DFT (PBEsol) gives Ti3VC2Si2 (P3m1) (remark: doubtful) an electron-phonon mass enhancement parameter λ of 0.508. HISS+SOC gives rhombohedral Sc2Sb2S3Te3 (R-3m) a calculated band gap of 0.00 eV. HSEsol gives tetragonal CdRh5 (P4/mmm) (+2.4% strain applied along the [110] axis) a calculated band gap of 0.00 eV. HSE06 hybrid DFT predicts that tetragonal CuIrW (P4/nmm) (using the RuIrCu cell parameters) has a calculated band gap of 0.00 eV. r2SCAN meta-GGA gives monoclinic Sn3Ba2O8 (C2/m) (-0.75% biaxial strain parallel to (001)) a calculated direct gap E_g,dir of 3.397 eV. PET-OMat-S+D3(BJ) (machine-learned potential) gives KLi2P (Fm-3m) a heat of formation of -0.48 eV per atom. As measured, CsI (B2 (CsCl-type), Pm-3m) has a band gap of 6.3 eV. TPSS predicts that rock-salt CsI has a calculated direct gap E_g,dir of 4.421 eV. HSE06 hybrid DFT gives tetragonal MoNb7Al4 (I4/mmm) (remark: without LO-TO splitting) a highest optical phonon frequency at Γ of 330 1/cm. HSE06 hybrid DFT gives In5As4Sb (I-4) a calculated direct gap E_g,dir of 0.310 eV and a m_h* (harmonic average over directions) of 0.051 mₑ. r²SCAN+rVV10 gives rhombohedral Si2Se3 (R-3m) (using the Ge2Se3 cell parameters) a DOS within ~0.2 eV of E_F of 0.252 states/eV per atom. OFR2 predicts that cubic AlPdZrMg (F-43m) has a volume per atom of 17.5 Å^3/atom. DFT (PBEsol) predicts that HfNi2Cu (P4/mmm) has an elastic constant C13 of 110.8 GPa, an elastic constant C33 of 343.5 GPa, an elastic constant C44 of 74.62 GPa, a ħω_p (directional average) of 4.465 eV, an unscreened plasma energy in the basal plane of 5.014 eV and a c-axis Drude plasma frequency of 3.087 eV. r2SCAN meta-GGA gives K2HfF4BrCl (Cm) (remark: doubtful: two programs disagree under PBEsol) an average electron effective mass of 3.34 mₑ. BEEF-vdW predicts that monoclinic V5Ti (P2/m) has a DOS within ~0.4 eV of E_F of 1.733 states/eV per atom. DFT (PBEsol) gives tetragonal MgCa2BaO (P4/mmm) a DOS within ~0.2 eV of E_F of 0.521 states/eV per atom, a Voigt–Reuss–Hill shear modulus of 22.38 GPa, a modulus of elasticity (Hill average) of 55.74 GPa, an elastic constant C11 of 58.60 GPa, an elastic constant C12 of 37.53 GPa and an elastic constant C13 of 18.14 GPa. LDA+SOC predicts that TaRuPt4 (F-43m) has a magnetic moment of 0.03 Bohr magnetons per atom. DFT (PBEsol) predicts that orthorhombic AlGa3P2Sb2 (Cmm2) has a lowest optical phonon frequency at Γ (imaginary shown as negative) of 59.15 1/cm. PET-OMat-S (machine-learned potential) gives cubic Pt2NiRu (Fm-3m) (remark: without LO-TO splitting) a highest optical phonon frequency at Γ of 175 1/cm. HSE06 hybrid DFT predicts that tetragonal Al3Ga2As5 (I-4m2) has a heat of formation of -0.56 eV per atom. TM predicts that orthorhombic Cd2MgTe3 (Cmc2_1) (-2.25% strain applied along the [001] axis) has an energy relative to the unstrained structure of 2.624 meV atom⁻¹ and a stress along the uniaxial loading direction (positive for tension) of -1.012 GPa. As measured, CoSi2 (Fm-3m) has a plasma energy of 5.8 eV (optical). DFT (PBEsol) gives CaF2-type CoSi2 a DOS within ~0.2 eV of E_F of 0.343 states/eV per atom, a mean Fermi velocity ⟨v_F⟩ of 7.513 10⁵ m/s, a ħω_p (directional average) of 6.443 eV and an orientationally averaged ρλ figure of merit of 9.286 10⁻¹⁶ Ω m². r²SCAN+D4 gives rhombohedral Al3In2N5 (R3m) (remark: without LO-TO splitting) a highest optical phonon frequency at Γ of 854 1/cm. MS2 predicts that tetragonal Ga2Ru2LaB (P4/mmm) has a DOS within ~0.2 eV of E_F of 0.265 states/eV per atom. WC gives cubic Ru (Fm-3m) a DOS within ~0.4 eV of E_F of 1.069 states/eV per atom. EAM (force field) predicts that orthorhombic AuPt (Pmma) has a volume per atom of 16.0 Å^3/atom. DFT (PBEsol) predicts that monoclinic Li2Rb2SiO4 (C2/m) has a polycrystalline transverse sound velocity of 2.903 km s⁻¹ and a Debye temperature from elastic constants of 425.9 K. DFT (PBEsol) predicts that orthorhombic Ni4ZrHfB4 (Cmmm) (strained +3.6% in shear between [001] and [010]) has a lowest optical phonon frequency at Γ (imaginary shown as negative) of 145.2 1/cm. Measurements on BaAl2Si2O8 (P21/c) find a volume of 14.35 Å³/atom (diffraction). r2SCAN meta-GGA predicts that BaAl2Si2O8 (P-3) has a volume per atom of 14.6 Å^3/atom. M08-HX gives monoclinic La4Se3SCl4 (Pm) a calculated band gap of 4.39 eV. DFT (PBEsol) predicts that Rb2NbMnF6 (Fm-3m) has a volume per atom of 15.6 Å^3/atom. r2SCAN meta-GGA gives TiSi3O8 (Pmmm) a volume per atom of 8.5 Å^3/atom. r2SCAN meta-GGA predicts that WMo2S2Se4 (Cm) (remark: doubtful: it includes the strain energy of another functional's geometry) has a heat of formation of -0.79 eV per atom.